Simulation summary

Crystal, Symmetry, Case, experiment, Functional, Remark, Calculated E_g [eV]
LaPtAs, Cmcm, -, -, r²SCAN+SOC, -, 0.00
WV2Si6, C222, -, -, DFT-LDA, -, 0.00
Sn3SSeTe, Cm, -, -, HSE06 hybrid DFT, -, 0.31
FeAlO4, P21/c, -, -, HSE06 hybrid DFT, not the ground state; doubtful, 0.48
NbRhSn half-Heusler, -, -, -, GW (G0W0@r²SCAN), -, 1.02
RbLiSnCl6, P312, biaxially strained by +1.6% in the (0001) plane, -, DD-r²SCANH, -, 6.71
HfZrN2O, I4mm, [110] axis strained uniaxially by +1%, -, HSE06 hybrid DFT, -, 2.53
zinc zirconate, R-3, -, -, PBEsol+U, -, 4.10
Mo2Ga2C, P63/mmc, -, "band gap = 0 eV (metallic, no gap)", MN12-SX, -, 0.00
corundum-type gallia, -, -, "band gap = 5.1 eV (α, corundum)", AM05+U+SOC, -, 2.78
rubidium tetrabromopalladate, I4/mmm, -, -, HSE06 hybrid DFT, -, 2.88
GaAl6P4As3, R3m, -, -, HSE06 hybrid DFT, -, 2.02